Computed values

| compound | symmetry | functional | remark | result | measured |
|---|---|---|---|---|---|
| Sn2GeSiO8 | P-1 | GGA-PBEsol | - | ρ_calc 6.266 g/cm^3; average nearest-neighbor distance 1.858 Å; unit-cell parameter a 4.597 Å; b 5.374 Å; lattice parameter c 5.386 Å; average nearest-neighbor distance around Ge (CN = 6) 1.916 Å | - |
| LaRhSb | P-62m | GGA-PBEsol | - | ρ_calc 9.024 g/cm^3; average nearest-neighbor distance 2.903 Å; unit-cell parameter a 7.502 Å; lattice parameter c 4.118 Å; average nearest-neighbor distance around Sb (CN = 12) 3.166 Å | - |
| W2MoSiGe5 | C2 | GGA-PBE | - | ρ_calc 10.41 g/cm^3; average nearest-neighbor distance 2.630 Å; unit-cell parameter a 4.805 Å; b 8.361 Å; lattice parameter c 6.785 Å; conventional unit cell angle β 90.26 ° | - |
| Hf4CN3 | Pm-3m | DFT-LDA | - | ρ_calc 14.06 g/cm^3; average nearest-neighbor distance 2.246 Å; unit-cell parameter a 4.493 Å; average nearest-neighbor distance around C (CN = 6) 2.246 Å; average nearest-neighbor distance around N (CN = 6) 2.246 Å | - |
| In4AlGaPAs5 | Cm | GGA-PBEsol | - | ρ_calc 5.152 g/cm^3; average nearest-neighbor distance 2.525 Å; unit-cell parameter a 18.25 Å; b 4.181 Å; lattice parameter c 8.344 Å; conventional unit cell angle β 103.2 ° | - |
| Y3InP3N | P4/mmm | r²SCAN | - | ρ_calc 4.868 g/cm^3; average nearest-neighbor distance 2.730 Å; unit-cell parameter a 5.460 Å; lattice parameter c 5.589 Å; average nearest-neighbor distance around N (CN = 6) 2.752 Å; average nearest-neighbor distance around P (CN = 6) 2.752 Å | - |
| CaZn3Cu2 | Cmmm | GGA-PBEsol | - | ρ_calc 6.342 g/cm^3; average nearest-neighbor distance 2.602 Å; unit-cell parameter a 5.091 Å; b 9.071 Å; lattice parameter c 4.120 Å; average nearest-neighbor distance around Cu (CN = 6) 2.526 Å | - |
| Nb2AsP | Pc | GGA-PBEsol | - | ρ_calc 7.412 g/cm^3; average nearest-neighbor distance 2.544 Å; unit-cell parameter a 4.782 Å; b 4.782 Å; lattice parameter c 6.196 Å; conventional unit cell angle β 112.7 ° | - |
| KSrCl3 | P4/mbm | r²SCAN | - | ρ_calc 2.336 g/cm^3; average nearest-neighbor distance 2.944 Å; unit-cell parameter a 7.654 Å; lattice parameter c 5.656 Å; average nearest-neighbor distance around K (CN = 8) 3.584 Å | - |
| Al4As3P | P-43m | GGA-PBE | - | ρ_calc 3.306 g/cm^3; average nearest-neighbor distance 2.434 Å; unit-cell parameter a 5.674 Å; average nearest-neighbor distance around P (CN = 4) 2.411 Å; average nearest-neighbor distance around As (CN = 4) 2.472 Å | - |
| Ba3SrIn2Ta2O12 | I4mm | GGA-PBE | - | ρ_calc 7.227 g/cm^3; average nearest-neighbor distance 2.193 Å; unit-cell parameter a 5.878 Å; lattice parameter c 17.07 Å; average nearest-neighbor distance around Ba (CN = 12) 2.979 Å; average nearest-neighbor distance around Sr (CN = 12) 2.966 Å | - |
| In3GaSe2S2 | Pm | PBE+D3(BJ) | - | ρ_calc 4.987 g/cm^3; average nearest-neighbor distance 2.504 Å; unit-cell parameter a 6.730 Å; b 3.877 Å; lattice parameter c 8.455 Å; conventional unit cell angle β 106.2 ° | - |
| HfSnSiGeO8 | I-4m2 | GGA-PBEsol | - | ρ_calc 6.553 g/cm^3; average nearest-neighbor distance 1.762 Å; unit-cell parameter a 6.567 Å; lattice parameter c 6.181 Å; average nearest-neighbor distance around Si (CN = 4) 1.642 Å; average nearest-neighbor distance around Ge (CN = 4) 1.750 Å | - |
| Li2SiO3 | Cmc21 | GGA-PBEsol | - | ρ_calc 2.537 g/cm^3; average nearest-neighbor distance 1.725 Å; unit-cell parameter a 9.379 Å; b 5.380 Å; lattice parameter c 4.669 Å; average nearest-neighbor distance around Si (CN = 4) 1.648 Å | density = 2.48 g/cm³, a = 9.36, b = 5.395, c = 4.675 Å (diffraction, on the paper's own axes) |
| SnSiGe4N8 | C2/m | GGA-PBEsol | - | ρ_calc 6.381 g/cm^3; average nearest-neighbor distance 1.927 Å; unit-cell parameter a 10.13 Å; b 5.840 Å; lattice parameter c 5.896 Å; conventional unit cell angle β 125.0 ° | - |
| Co2As | Pnma | GGA-PBEsol | - | ρ_calc 9.393 g/cm^3; average nearest-neighbor distance 2.296 Å; unit-cell parameter a 5.372 Å; b 3.651 Å; lattice parameter c 6.951 Å; average nearest-neighbor distance around As (CN = 9) 2.384 Å | Co2As (phase not stated): density = 8.28 g/cm³ |
| Fe3Pt6NiAg2 | C2/m | GGA-PBE | - | ρ_calc 15.01 g/cm^3; average nearest-neighbor distance 2.671 Å; unit-cell parameter a 9.460 Å; b 5.598 Å; lattice parameter c 6.743 Å; conventional unit cell angle β 92.20 ° | - |
| Sc2MnS3 | Immm | GGA-PBEsol | not the ground state | ρ_calc 3.973 g/cm^3; average nearest-neighbor distance 2.537 Å; unit-cell parameter a 3.611 Å; b 5.123 Å; lattice parameter c 10.89 Å; average nearest-neighbor distance around Sc (CN = 6) 2.571 Å | - |
| K4HgP2 | R-3m | GGA-PBEsol | - | ρ_calc 2.847 g/cm^3; average nearest-neighbor distance 2.892 Å; unit-cell parameter a 5.610 Å; lattice parameter c 26.90 Å; average nearest-neighbor distance for phosphorus atoms 2.389 Å | a = 5.671 Å (single crystal, single-crystal X-ray diffraction) |
| MgCdPb2O4 | I4mm | r²SCAN+rVV10 | - | ρ_calc 7.288 g/cm^3; average nearest-neighbor distance 2.175 Å; unit-cell parameter a 5.760 Å; lattice parameter c 25.34 Å; average nearest-neighbor distance around Cd (CN = 4) 2.170 Å; average nearest-neighbor distance around Mg (CN = 4) 2.036 Å | - |
| Y2Sc4AlInN8 | P-1 | GGA-PBE | - | ρ_calc 5.200 g/cm^3; average nearest-neighbor distance 2.231 Å; unit-cell parameter a 5.629 Å; b 6.508 Å; lattice parameter c 6.510 Å; average nearest-neighbor distance around In (CN = 6) 2.358 Å | - |
| Pd2SiGe | Pmc21 | GGA-PBEsol | - | ρ_calc 8.569 g/cm^3; average nearest-neighbor distance 2.452 Å; unit-cell parameter a 3.518 Å; b 6.146 Å; lattice parameter c 5.621 Å; average nearest-neighbor distance around Si (CN = 8) 2.610 Å | - |
| InScAlGaO6 | R3 | GGA-PBE | - | ρ_calc 5.340 g/cm^3; average nearest-neighbor distance 1.971 Å; unit-cell parameter a 5.183 Å; lattice parameter c 14.13 Å; average nearest-neighbor distance around Ga (CN = 6) 2.035 Å; average nearest-neighbor distance around Sc (CN = 6) 2.149 Å | - |
| lonsdaleite Ge | - | GGA-PBE | - | ρ_calc 5.036 g/cm^3; average nearest-neighbor distance 2.492 Å; unit-cell parameter a 4.063 Å; lattice parameter c 6.701 Å; average nearest-neighbor distance around Ge (CN = 4) 2.496 Å | Ge (P63/mmc): a = 3.986, c = 6.577 Å (nanostructure, synchrotron X-ray diffraction); Ge (fcc, Fd-3m): density = 5.32 g/cm³ (293 K) |
| MgZnSnO4 | Pmc2_1 | GGA-PBE | - | ρ_calc 5.377 g/cm^3; average nearest-neighbor distance 1.982 Å; unit-cell parameter a 3.204 Å; b 5.194 Å; lattice parameter c 10.11 Å; average nearest-neighbor distance around Mg (CN = 6) 2.170 Å | - |
| AlGaB10N10As2 | P1 | r²SCAN+D3(BJ) | - | ρ_calc 2.769 g/cm^3; average nearest-neighbor distance 1.530 Å; unit-cell parameter a 5.033 Å; b 6.668 Å; lattice parameter c 9.097 Å; average nearest-neighbor distance for aluminum atoms 1.815 Å | - |
| Mg2HfSiAs4 | I-4 | GGA-PBEsol | - | ρ_calc 4.541 g/cm^3; average nearest-neighbor distance 2.453 Å; unit-cell parameter a 5.926 Å; lattice parameter c 11.55 Å; average nearest-neighbor distance around Si (CN = 4) 2.357 Å; average nearest-neighbor distance around Hf (CN = 4) 2.563 Å | - |
| Pt2NiPd2 | Cm | GGA-PBEsol | - | ρ_calc 15.70 g/cm^3; average nearest-neighbor distance 2.679 Å; unit-cell parameter a 8.537 Å; b 3.828 Å; lattice parameter c 6.044 Å; conventional unit cell angle β 134.9 ° | - |
| Hg4TiGeSe8 | C2 | r²SCAN | - | ρ_calc 6.666 g/cm^3; average nearest-neighbor distance 2.478 Å; unit-cell parameter a 8.186 Å; b 11.54 Å; lattice parameter c 8.197 Å; conventional unit cell angle β 90.02 ° | - |
| WHfO4 | P-42_1m | GGA-PBE | - | ρ_calc 9.707 g/cm^3; average nearest-neighbor distance 2.007 Å; unit-cell parameter a 4.929 Å; lattice parameter c 6.003 Å; average nearest-neighbor distance around Hf (CN = 6) 2.143 Å | - |
| La3YSc4O12 | Pm | GGA-PBEsol | - | ρ_calc 5.661 g/cm^3; average nearest-neighbor distance 2.137 Å; unit-cell parameter a 5.581 Å; b 8.007 Å; lattice parameter c 5.759 Å; conventional unit cell angle β 90.03 ° | - |
| PtPdNi2Si2Ge2 | Pm | GGA-PBEsol | - | ρ_calc 9.240 g/cm^3; average nearest-neighbor distance 2.346 Å; unit-cell parameter a 5.418 Å; b 3.480 Å; lattice parameter c 5.913 Å; conventional unit cell angle β 90.12 ° | - |